Calculated properties

| Compound | Space group | System | Theory | Calculated energy gap [eV] | measured |
|---|---|---|---|---|---|
| CuAu-ordered silver indium diselenide | - | - | LDA | 0.00 | AgInSe2 (I-42d): band gap = 1.2 eV (polycrystal, 295 K, optical transmittance) |
| NiHgGe4 | P4/mmm, tetragonal | at 6 GPa | PBE | 0.00 | - |
| Al2PSb | R3m | - | revPBE | 0.35 | - |
| BaPbTi2O6 | Pmm2, orthorhombic | -1.6% biaxial strain in the (010) plane | HSE06 | 3.11 | - |
| chromium disulfide | Fd-3m, cubic | - | PBEsol | 0.00 | - |
| Li2TaNbSe6 | R3 | - | PBE | 0.49 | - |
| SnSb2Te4 | - | ultrathin sheet | revPBE | 0.62 | - |
| stannite Cu2HgSnSe4 | I-42m | - | HSE06 | 0.28 | band gap = 0.17 eV (stannite, 300 K, direct) |
| cubic LaAlO3 | Pm-3m | - | GW (G₀W₀@PBE) | 4.77 | LaAlO3 (perovskite): band gap = 5.6 eV (d-state bandgap) |
| GaAl2B3Sb6 | P3m1, trigonal | - | PBEsol+D3(BJ) | 0.00 | - |
| Ga4PAs3 | Cm | - | PBE | 0.46 | Ga4PAs3 (alloy, F-43m): band gap = 1.72 eV (film, photoluminescence) |
| fluorite-type nickel disilicide | - | -3% uniaxial strain along [110] | PBE | 0.00 | - |
| ordered Cd0.5Zn0.5Te | R3m, rhombohedral | - | HSE06@PBE | 1.33 | - |
| In2AlN3 | P3m1, trigonal | -2% biaxial strain in the (0001) plane | HSE06@PBE | 1.16 | - |
| Na2TaNbO6 | R-3 | -3% uniaxial strain along [0001] | HSE06@PBE | 4.08 | - |
| ordered InSe0.5S0.5 | P-3m1, trigonal | P3m1 order with 0% unlike pairs | HSE06@PBE | 1.21 | - |